Benchmark for NiTe6O13 (R-3)

### Formation energy
| source | value | notes |
|---|---|---|
| measured | -2198 kJ/mol, or -1.139 eV per atom | formation enthalpy, at 298 K, by acid-solution calorimetry |
| r²SCAN+U | -1.171 eV/atom | calculated |

### Volume
| source | value | notes |
|---|---|---|
| measured | 14.03 Å³/atom | 298 K, diffraction |
| r²SCAN+U | 14.25 Å³/atom | calculated |